{"formula": "face-centered cubic gold", "case": "(110)-oriented surface, film 8.7 angstroms in thickness", "experimental value": "Au (fcc, Fm-3m): mean surface energy 1.4 J/m²", "xc": "PET-OMat-S (machine-learned potential)", "surface energy [J/m2]": 0.84}
{"formula": "MgGeSi2N4", "sg": "I-4", "xc": "r²SCAN+SOC", "energy of formation [eV/atom]": -0.72}
{"formula": "Y2ScInN4", "sg": "R3m", "case": "neutral Sc-on-In antisite, 32-atom cell, from the pure elements", "xc": "PBEsol", "defect formation energy [eV]": -4.09}
{"formula": "diamond cubic Si", "sg": "Fd-3m", "case": "(111) surface, 9.4 Å film, hydrogen-capped", "xc": "HSE06@PBE", "electron affinity [eV]": 3.44}
{"formula": "elemental iron (Fe)", "case": "(001) surface slab, ≈7 Å thick, Fe → Co substitution at the outermost Fe sites", "xc": "WC", "net moment [μB/atom]": 2.24}
{"formula": "Cu8Ag4RhNiCo2", "sg": "P4mm, tetragonal", "xc": "r2SCAN", "net moment [μB/atom]": 0.23}
{"formula": "hcp Ru", "sg": "P63/mmc", "case": "(0001) surface, 4.3 Å film", "xc": "r2SCAN", "remark": "doubtful: it includes the strain energy of another functional's geometry", "surface energy [J/m2]": 2.70}
{"formula": "tetragonal Cu3Ba2YO6", "xc": "PW91", "remark": "doubtful: it includes the strain energy of another functional's geometry", "energy of formation [eV/atom]": -1.98}
{"formula": "boron monoarsenide (BAs)", "case": "neutral arsenic-on-boron antisite in a sheet, B-rich environment, 32 atoms per supercell", "xc": "PET-OMat-S (machine-learned potential)", "defect formation energy [eV]": -0.59}
{"formula": "B2 FeCo", "case": "(110)-oriented surface, film 7.9 angstroms in thickness", "xc": "LDA", "density of states within about 0.2 eV of the Fermi level [states/eV per atom]": 0.759, "spin polarisation near the Fermi level [%]": -55.19, "largest spin moment on one atom [μB]": 2.821}
{"formula": "MoGeO4", "sg": "Cmmm, orthorhombic", "case": "(010)-oriented surface, film 10.1 angstroms in thickness", "xc": "SevenNet-0 (machine-learned potential)", "remark": "not the ground state", "surface energy [J/m2]": 0.72}
{"formula": "Sr2ZrSnO6", "sg": "C2/m", "xc": "PBEsol", "mean distance from Sn to its 6 nearest neighbours [Å]": 2.064, "mean distance from Zr to its 6 nearest neighbours [Å]": 2.078}
{"formula": "zinc-blende aluminium arsenide", "xc": "PBE", "highest zone-centre vibration of the computed cell [cm⁻¹]": 378.6}
{"formula": "ordered Ga0.25Al0.75N", "sg": "Pmc21, orthorhombic", "case": "neutral vacant nitrogen site (site 1 of 4), 32-atom simulation cell", "xc": "LDA", "remark": "doubtful", "net spin moment of the cell [μB]": 0.225, "largest spin moment on one atom [μB]": 0.045}
{"formula": "alpha-PbO2-type tin(IV) oxide", "experimental value": "SnO2 (cassiterite, P42/mnm): formation enthalpy -581 kJ/mol (298 K)", "xc": "r2SCAN", "remark": "doubtful: it includes the strain energy of another functional's geometry", "energy of formation [eV/atom]": -1.92}
{"formula": "MgSr2B2O6", "sg": "C2/m, monoclinic", "case": "(100)-oriented surface, film 11.8 angstroms in thickness", "experimental value": "bulk MgSr2B2O6 (C2/m): optical gap 7.21 eV (single crystal, UV cut-off edge in transmission)", "xc": "PBE0@PBE", "calculated band gap [eV]": 5.58}
{"formula": "ditantalum boride (Ta2B)", "sg": "Pbcn, orthorhombic", "xc": "PBE", "density of states within about 0.4 eV of the Fermi level [states/eV per atom]": 0.653}
{"formula": "LaYAl2O6", "sg": "R32", "case": "Ba substituting for La, 1 in 4", "xc": "PBE", "remark": "doubtful", "net spin moment of the cell [μB]": 0.121, "largest spin moment on one atom [μB]": 0.010}
{"formula": "ordered AlP0.5As0.5", "sg": "R3m, rhombohedral", "case": "substitutional zinc on the aluminum site (next to 1 As and 3 P), -1.2% biaxial strain in the (0001) plane (cubic {111}), 1 in 14 substituted", "xc": "PBEsol", "calculated widest gap near the Fermi level [eV]": 1.171, "calculated gap between filled and empty levels [eV]": 0.000}
{"formula": "ordered ReMoS1.5SeTe1.5", "sg": "Cm, monoclinic", "xc": "r²SCAN+D3(BJ)-ATM", "density of states within about 0.4 eV of the Fermi level [states/eV per atom]": 0.396}
{"formula": "Sn4SSe2Te", "sg": "Pm", "case": "sheet, 2 layers", "xc": "LDA", "hole mass (harmonic mean over directions) [m_e]": 0.149}
{"formula": "TiRu", "case": "(110) surface slab, slab thickness of about 9 Å", "xc": "r2SCAN", "calculated band gap [eV]": 0.00}
{"formula": "ordered Sr2Hf0.5Zr0.5SnO6", "sg": "I4/m, tetragonal", "xc": "PBE", "calculated band gap [eV]": 2.85}
{"formula": "vanadium(IV) oxide(B)", "sg": "C2/m, monoclinic", "case": "(001)-oriented surface, film 12.3 angstroms in thickness", "xc": "PBE", "mean distance to the nearest neighbour [Å]": 1.810, "distance between the film's outermost nuclei [Å]": 10.54, "shortest distance between two atoms [Å]": 1.677}
{"formula": "WMo2", "sg": "Fmmm", "case": "(010) surface, 11.2 Å film", "xc": "PBE", "mean distance to the nearest neighbour [Å]": 2.681, "distance between the film's outermost nuclei [Å]": 8.806, "shortest distance between two atoms [Å]": 2.662}
{"formula": "Tl3GeF7", "sg": "P4/mbm, tetragonal", "xc": "PBEsol", "calculated band gap [eV]": 3.46}
{"formula": "matlockite-type yttrium oxide chloride", "case": "(100)-oriented surface, film 9.8 angstroms in thickness", "xc": "PBE0@PBE", "electron affinity [eV]": 1.03}
{"formula": "B3 aluminum monophosphide", "case": "(110)-oriented surface, film 13.6 angstroms in thickness", "xc": "PBE", "electron affinity [eV]": 4.62}
{"formula": "chalcopyrite copper indium selenide", "sg": "I-42d, tetragonal", "experimental value": "a = 5.78, c = 11.6 Å (chalcopyrite, 300 K)", "xc": "PBEsol", "lattice constant a [Å]": 5.769, "lattice constant c [Å]": 11.58}
{"formula": "Sc2Ge2Te5", "sg": "P-3m1, trigonal", "case": "neutral vacant scandium site, 36-site supercell, all Δμ = 0 relative to the elemental phases", "xc": "PBE", "remark": "doubtful: it includes the strain energy of another functional's geometry", "defect formation energy [eV]": 4.12}
{"formula": "ordered Cd0.2Hg0.8Te", "sg": "I-4m2, tetragonal", "xc": "SevenNet-l3i5 (machine-learned potential)", "elastic constant C44 [GPa]": 17.77, "Poisson's ratio (Hill average)": 0.340, "longitudinal speed of sound in a polycrystal [km/s]": 2.664, "transverse speed of sound in a polycrystal [km/s]": 1.310, "elastic Debye temperature [K]": 131.7}
{"formula": "CuCo", "sg": "C2/m, monoclinic", "xc": "MEAM (force field)", "lowest optical phonon at the zone centre (negative if imaginary) [cm⁻¹]": 145.3}